Cd3Hg3Se8Zn2 [Cmm2] by Stillinger-Weber (force field) -> G_H 25.94 GPa, VRH-averaged elastic modulus E 67.49 GPa, ν (Hill average) 0.301, polycrystalline longitudinal sound velocity 3.701 km s⁻¹, polycrystalline shear wave velocity 1.976 km s⁻¹, θ_D from the mean sound velocity 220.2 K
Cd2SeTe [R3m] by MACE-MPA-0 (machine-learned potential) -> G_H 12.93 GPa, VRH-averaged elastic modulus E 34.68 GPa, ΔE (vs. P3m1 phase) 1.02 meV atom⁻¹, ν (Hill average) 0.341, polycrystalline longitudinal sound velocity 3.162 km s⁻¹, polycrystalline shear wave velocity 1.553 km s⁻¹
sphalerite-type CdSe by PBEsol -> G_H 15.30 GPa, VRH-averaged elastic modulus E 41.82 GPa, elastic constant C11 63.93 GPa, elastic constant C12 46.70 GPa, elastic constant C44 22.47 GPa; vs lab value: CdSe (F-43m): Young's modulus = 53 GPa (film, on GaSb (211)B substrate, nanoindentation); CdSe (P63mc): shear modulus = 15.29 GPa (polycrystal, 295 K, from pulse-echo speeds of sound)
GeSiTiZr [Pm] by PET-OMAD-S (machine-learned potential) -> G_H 81.14 GPa, VRH-averaged elastic modulus E 202.2 GPa, ν (Hill average) 0.246, polycrystalline longitudinal sound velocity 6.317 km s⁻¹, polycrystalline shear wave velocity 3.666 km s⁻¹, θ_D from the mean sound velocity 475.8 K
Li2AgIn [Fm-3m] by PET-OMAD-S (machine-learned potential) -> G_H 18.25 GPa, VRH-averaged elastic modulus E 47.79 GPa, elastic constant C11 47.74 GPa, elastic constant C12 38.69 GPa, elastic constant C44 41.63 GPa, ν (Hill average) 0.309
Al3Co [R-3m] by EAM (force field) (remark: doubtful: it relaxed to a cell whose proportions differ from the given one's by over 8%) -> G_H 38.98 GPa, VRH-averaged elastic modulus E 101.5 GPa, elastic constant C11 155.1 GPa, elastic constant C12 67.41 GPa, elastic constant C13 53.94 GPa, elastic constant C33 120.8 GPa
AlIn5P6 [Cm] by MACE-MPA-0 (machine-learned potential) -> G_H 31.31 GPa, VRH-averaged elastic modulus E 82.19 GPa
CO6Si2 [C2] by optB88-vdW -> G_H 58.35 GPa, VRH-averaged elastic modulus E 145.0 GPa, ν (Hill average) 0.242, polycrystalline longitudinal sound velocity 7.582 km s⁻¹, polycrystalline shear wave velocity 4.422 km s⁻¹